## hexagonal-diamond germanium (P6_3/mmc, no. 194), +3% strain applied along the [11-20] axis
DFT-r2SCAN results
remark: without LO-TO splitting
highest phonon wavenumber at q = 0 (without LO–TO splitting): 296 cm^-1
experiment: unstrained Ge (4-layer polytype, P63/mmc): highest zone-centre phonon 299 cm⁻¹ (powder, Raman)

## Mo4Cr3N7 (C2/m, no. 12)
SevenNet-l3i5 (machine-learned potential) results
remark: without LO-TO splitting
highest phonon wavenumber at q = 0 (without LO–TO splitting): 686 cm^-1

## HfZrVN3 (I4mm, no. 107)
MACE-MPA-0 (machine-learned potential) results
remark: without LO-TO splitting
highest phonon wavenumber at q = 0 (without LO–TO splitting): 586 cm^-1

## ordered AsSbSe1.5Te1.5 (C2/m, no. 12)
MACE-MPA-0 (machine-learned potential) results
remark: without LO-TO splitting
highest phonon wavenumber at q = 0 (without LO–TO splitting): 202 cm^-1

## ordered CsO3I0.5Br0.5 (Cm, no. 8), -3% (001) biaxial strain, out-of-plane dimension fixed
DFT-PBEsol results
remark: without LO-TO splitting
highest phonon wavenumber at q = 0 (without LO–TO splitting): 784 cm^-1

## ordered W0.5Mo0.5Si2 (Cmmm, no. 65), ε_biax = +1.5% in the (100) plane
PET-OMAD-S (machine-learned potential) results
remark: without LO-TO splitting
highest phonon wavenumber at q = 0 (without LO–TO splitting): 398 cm^-1

## Ti4ZnPbC2 (P-6m2)
MACE-MPA-0 (machine-learned potential) results
remark: without LO-TO splitting
highest phonon wavenumber at q = 0 (without LO–TO splitting): 491 cm^-1

## gallium mononitride
DFT-PBE results
remark: without LO-TO splitting
highest phonon wavenumber at q = 0 (without LO–TO splitting): 655 cm^-1
experiment: highest zone-centre phonon 692 cm⁻¹ (300 K, inelastic x-ray scattering)

## CdI2-type magnesium diiodide
r2SCAN+D3(BJ) results
remark: without LO-TO splitting
highest phonon wavenumber at q = 0 (without LO–TO splitting): 265 cm^-1

## MgAuAl (F-43m, no. 216)
DFT-r2SCAN results
remark: without LO-TO splitting
highest phonon wavenumber at q = 0 (without LO–TO splitting): 268 cm^-1

## rock-salt TaC (Fm-3m)
WC results
remark: without LO-TO splitting
highest phonon wavenumber at q = 0 (without LO–TO splitting): 558 cm^-1

## WMo3Se8 (P-6m2)
PBE+D3(BJ) results
remark: without LO-TO splitting
highest phonon wavenumber at q = 0 (without LO–TO splitting): 350 cm^-1